crystal, space group, method, result, lab value
Si2CO6, "C2, No. 5", DFT (LDA), hole mass (harmonic mean over directions) 2.829 m_e, -
SiH, "P-3m1, No. 164", rev-vdW-DF2, volume 16.2 Å³ per atom, volume = 17.15 Å³/atom (diffraction)